Simulation summary

crystal	space group	system	method	remark	result	experiment
K2NiF4-type Rb2MgF4	I4/mmm	+3% uniaxial strain along [100], other dimensions held	DFT-HSE06	-	calculated Eg^dir 8.420 eV; strain energy per atom 3.395 meV/atom; σ (uniaxial, tension positive) 2.082 GPa	-
LiGaSe2	P-4m2	-	DFT-HSE06	-	calculated Eg^dir 2.359 eV	LiGaSe2 (Pna21): band gap = 3.13 eV (295 K, optical transmittance)
BaZrO3	I4/mcm	-	PBE0	-	calculated Eg^dir 5.463 eV	BaZrO3 (cubic perovskite, Pm-3m): smallest direct gap = 4.89 eV (UV-visible transmittance)
chalcopyrite CuInS2	-	(001) biaxial strain, ε = +3%	DFT-r2SCAN	-	calculated Eg^dir 0.227 eV	unstrained CuInS2 (I-42d): band gap = 1.5 eV (optical absorption and thermoreflectance)
KRhTe2	P-3m1	-	DFT-HSE06	-	calculated Eg^dir 1.516 eV	-
NaPt2Se3	R-3m	-	DFT-PBEsol	-	calculated Eg^dir 0.608 eV	-
ScGaCO	P63mc	-	DD-PBE0	-	calculated Eg^dir 3.120 eV	-
Tl2LiAgThO4	Cm	-	DFT-HSE06	-	calculated Eg^dir 3.049 eV	-
MgCN2	P6_3/mmc	at p = 1.5 GPa	rSCAN	-	calculated Eg^dir 4.546 eV	-
ordered Ge1.5Si1.5C	Pmm2	at p = 4.5 GPa	DFT-HSE06	doubtful	calculated Eg^dir 0.352 eV	-
KTl2InBr4	P2/m	under biaxial strain of -2.4% in the (100) plane, other dimensions fixed	DFT-HSE06	-	calculated Eg^dir 2.235 eV	-
La4O4TeS	Cmmm	-	DFT-HSE06	-	calculated Eg^dir 3.425 eV; hole conductivity effective mass (directional harmonic mean) 0.643 m₀; G_VRH 28.45 GPa; isotropic Young's modulus in the Voigt–Reuss–Hill (VRH) scheme 75.69 GPa; Poisson's ratio (Voigt–Reuss–Hill average) 0.330; longitudinal sound speed in the polycrystalline material 4.278 km/s	-
n = 2 Ruddlesden–Popper Sr3Ti2O7	-	-	DD-r2SCANH	-	calculated Eg^dir 4.233 eV	-
LiYPtSi	F-43m	-	vdW-DF-cx	-	calculated Eg^dir 1.450 eV	-
HfSeH2	R-3m	(0001) biaxial strain, ε = -3%	optB88-vdW	-	calculated Eg^dir 0.895 eV	-
KRbLaSbSe4	P2/m	-	DFT (LDA)	-	calculated Eg^dir 1.357 eV	-